Simulation summary

Task: estimate the DFT-PBE result for B3 BeTe.
Answer: calculated smallest direct gap 3.606 eV
In experiments on it, the smallest direct gap is 4.2 eV.

Q: What does DFT-PBE give for GaAs?
A: The hole mass (harmonic mean over directions) is 0.061 m_e.
Experiment gives it a hole mass of 0.48 m_e (density-of-states).

Task: estimate the DFT-PBEsol result for rock salt SrS (uniaxially strained by +1.2% along [111]).
Answer: energy relative to the unstrained cell 0.757 meV/atom and uniaxial stress, positive in tension 0.823 GPa

Q: What does DFT-PBEsol give for Ga2AlAs3 in I-4m2?
A: The volume is 22.8 Å³/atom.

Q: What does DFT-PBEsol give for Zn4SeO3 in P-43m?
A: The bulk modulus is 114 GPa.

Q: What does DFT-PBEsol give for LiCu2Ge in Fm-3m?
A: The elastic constant C44 is 90.09 GPa and the Poisson's ratio (Hill average) is 0.308.

Task: estimate the PET-MAD-S 1.6 (machine-learned potential) result for MoGeC2 in R3m.
Answer: bulk modulus 182 GPa

Task: estimate the DFT-PBEsol result for IrRhAl2 in P4/mmm ((1+1) SL).
Answer: phonon-limited resistivity at 300 K 5.6 μΩ cm

Task: estimate the HSE06@PBE result for antifluorite K2S.
Answer: calculated smallest direct gap 3.464 eV

Q: What does DFT-PBEsol give for Ga2S3 in R-3c?
A: The volume is 18.0 Å³/atom.
Measurements on Ga2S3 (Cc) find a volume of 21.34 Å³/atom (294 K, diffraction).

Task: estimate the PBEsol on HSE06 bands+SOC result for AlBN2 in P-4m2.
Answer: electron mobility at 300 K (mean over directions) 661.3 cm²/(V s), electron mobility at 300 K (in the basal plane) 774.4 cm²/(V s), electron mobility at 300 K (along c) 435.1 cm²/(V s), hole mobility at 300 K (mean over directions) 91.22 cm²/(V s), hole mobility at 300 K (in the basal plane) 104.3 cm²/(V s) and hole mobility at 300 K (along c) 65.08 cm²/(V s)

Task: estimate the DFT-PBEsol result for MgSiNi3 in Pm-3m.
Answer: lowest optical phonon at the zone centre (negative if imaginary) -157.6 cm⁻¹